Task: estimate the r2SCAN+D3(BJ)-ATM result for CaBi2O4 (C2/m).
Answer: volume per atom 17.0 Å³/atom

Q: What does DFT (LDA) give for a (001) film of WCr2 (about 13 Å thick, with V for the outermost Cr)?
A: The DOS near EF (about ±0.2 eV) is 1.053 states/eV per atom, the spin polarisation in the vicinity of the Fermi level is 5.25 % and the maximum local spin moment is 1.009 μB.

Task: estimate the PBEsol+DMFT result for Au substituting for Co in CsCl-type CoSi (Pm-3m) (6.25% Au).
Answer: largest lasting magnetic moment of any d shell in the paramagnetic regime 0.258 μB and largest unscreened (instantaneous) d-shell local moment 1.326 μB

Task: estimate the HISS result for a Rh(Si) center (site 1 of 2) in B3Si (Imma) (1 in 8).
Answer: calculated largest gap near EF 1.160 eV, calculated energy separation between the highest filled and lowest empty states 1.160 eV, net spin magnetisation per cell 1 μB and maximum local spin moment 0.477 μB
Experiment gives undoped B3Si (Imma) a band gap of 2.0 eV (diffuse reflectance).

Q: What does PET-OMat-S (machine-learned potential) give for a neutral Fe(Co) center (site 2 of 2) in Fe5Co3 (P4/mmm) (32-atom cell, Fe-rich)?
A: The formation energy E_f is -0.03 eV.

Task: estimate the DSH result for a neutral S(i) center in ordered MgS0.5Te0.5 (I-42d) (32-atom cell).
Answer: calculated largest gap near EF 3.519 eV and calculated energy separation between the highest filled and lowest empty states 3.519 eV

Task: estimate the AK13 result for a Sb(Te) center (site 4 of 5) in Pb5Cd2Se2Te5 (Cm) (1 in 15) (remark: doubtful: the moment doesn't fit the electron count, so bands are partly filled on this k-mesh).
Answer: net spin magnetisation per cell 0.559 μB and maximum local spin moment 0.094 μB

Q: What does DFT-HSE06 give for a Sn(Zn) center (site 3 of 5) in Zn15In (P-6m2) (1 in 45) (remark: doubtful)?
A: The substitution energy is 0.88 eV.

Task: estimate the HISS+SOC result for ordered CdS0.75Te0.25 (010) (Cm) (6.4 Å film).
Answer: calculated direct band gap 2.960 eV

Q: What does HSE12s give for Al substituting for Si (site 4 of 4) in HfSi2C3 (P3m1) (6.25% Al)?
A: The calculated energy separation between the highest filled and lowest empty states is 0.000 eV.

Task: estimate the optB88-vdW result for an As(Sn) center in RhSn2 (I4/mcm) (1 in 16) (remark: doubtful: it includes the strain energy of another functional's geometry).
Answer: substitution energy 0.27 eV

Q: What does DFT-HSE06 give for KZnSb (11-20) (P-6m2) (4.5 Å film)?
A: The surface energy per unit area is 0.42 J m-2.

Task: estimate the DFT-HSE06 result for NbWSi2C4 (11-20) (P3m1) (7.8 Å film).
Answer: DOS near EF (about ±0.2 eV) 0.176 states/eV per atom

Q: What does DFT-HSE06 give for a neutral P(Se) center in La3PSe2 (Immm) (30-atom cell, from the pure elements) (remark: doubtful: it includes the strain energy of another functional's geometry)?
A: The formation energy E_f is 0.66 eV.

Task: estimate the r2SCAN+D3(BJ)-ATM result for Hg2ZnTe3 (11-20) (P3m1) (4.5 Å film).
Answer: E_vac − E_CBM 3.51 eV

Q: What does HSE12 give for Co2Ni7 (P-31m)?
A: The net spin moment is 1.13 μB/atom.

Task: estimate the r2SCANh result for Cu2HgSnS2Se2 (C2).
Answer: calculated largest gap near EF 0.391 eV and calculated energy separation between the highest filled and lowest empty states 0.391 eV

Task: estimate the DFT-HSE06 result for a neutral H(i) center in Rh3Bi2S2 (I213) (28-atom cell) (remark: doubtful: the cells may differ in a second way, such as a distortion that only some of them made, so their differences needn't come from the stated change).
Answer: DOS near EF (about ±0.4 eV) 0.298 states/eV per atom

Q: What does DFT-PBEsol give for Mg3BN3 (P4/mmm)?
A: The formation energy from the elements is -0.87 eV per atom.

Q: What does DFT-PBEsol give for Mg2LaPd2 (I4/mmm) (remark: without LO-TO splitting)?
A: The highest-frequency Γ mode without LO–TO splitting is 316 cm^-1.

Task: estimate the DFT-r2SCAN result for Al substituting for In (next to 2 As and 2 P) in In2Ga4PAs5 (Cm) (1 in 6).
Answer: substitution energy -0.56 eV

Q: What does HSE12s give for SrMgAgAl2 (010) (Imm2) (9.0 Å film)?
A: The calculated band-gap energy is 0.00 eV.

Q: What does DFT-HSE06 give for a La(Y) center (17-fold site) in Y3Ag3Ga8 (C2/m) (1 in 6)?
A: The DOS near EF (about ±0.4 eV) is 0.228 states/eV per atom.

Task: estimate the DFT-PBEsol result for a Bi(Sr) center (8-fold site) in Sr2GeO4 (P21/c) (1 in 8).
Answer: substitution energy 6.02 eV

Q: What does r2SCAN+D4 give for ordered Hg0.5Zn0.5C2N2S2 (P1)?
A: The calculated largest gap near EF is 2.825 eV and the calculated energy separation between the highest filled and lowest empty states is 2.825 eV.

Q: What does DFT-r2SCAN give for a neutral V(Nb) center (8-fold site) in Nb8Pd (I4/mmm) (27-atom cell)?
A: The DOS near EF (about ±0.4 eV) is 0.954 states/eV per atom.

Q: What does DFT-HSE06 give for a Cs(Ba) center in BaRhIrSn2 (I-4m2) (1 in 5)?
A: The substitution energy is 2.25 eV.

Q: What does HSE12s give for Li4SeO5 (001) (C2/c) (7.8 Å film)?
A: The VBM depth below vacuum is 6.94 eV.

Q: What does v2-sregTM give for a Mo(Cr) center (next to 8 Au and 4 Cr) in Cr3Au5 (Cmmm) (1 in 12) (remark: not the ground state; doubtful)?
A: The DOS near EF (about ±0.4 eV) is 0.678 states/eV per atom, the spin polarisation in the vicinity of the Fermi level is 35.87 %, the net spin magnetisation per cell is 43.1 μB and the maximum local spin moment is 3.735 μB.

Q: What does DFT-HSE06 give for MnNi5Zn6 (Immm)?
A: The net spin moment is 0.32 μB/atom.

Task: estimate the HSE03+SOC result for CuInS2 (100) (Pnma) (19.2 Å film).
Answer: VBM depth below vacuum 6.34 eV
In experiments on CuInS2 (I-42d), the ionisation energy is 5.05 eV.

Q: What does DFT-r2SCAN give for KScTe2 (Cmcm)?
A: The a is 4.303 Å, the b-axis length is 7.446 Å, the c-axis lattice parameter is 16.35 Å, the volumetric mass density is 4.301 g/cm^3, the nearest-neighbor distance averaged over all atoms is 3.099 Å and the mean separation ⟨d⟩ between potassium and its 6 closest neighbors is 3.499 Å.